Simulation summary

SnHfPb2Se6 in P4/mmm, at 2.5 GPa
functional: GGA-PBEsol
atomic volume: 27 Å³/atom

Rh2O3 in R-3c, -0.8% biaxial strain in the (0001) plane
functional: r²SCAN
atomic volume: 11 Å³/atom

Si7Ge3Sn4 in R3m, at 1.5 GPa
functional: GFN1-xTB (tight binding)
atomic volume: 25 Å³/atom

AlGaIn2As4 in P-4m2
functional: r²SCAN
atomic volume: 26 Å³/atom

Ca5Sm2Fe4Sn13 in P4/m
functional: GGA-PBE
atomic volume: 25 Å³/atom

Ga3Al3N4As2 in Amm2, at 10 GPa
functional: GGA-PBEsol
atomic volume: 13 Å³/atom

tungstia (WO3) in Cmcm
functional: PBE+D3(BJ)
atomic volume: 16 Å³/atom
lab value: WO3 (P21/c): volume = 13.24 Å³/atom (diffraction)

B2NP in P-6m2
functional: DFT-LDA
atomic volume: 12 Å³/atom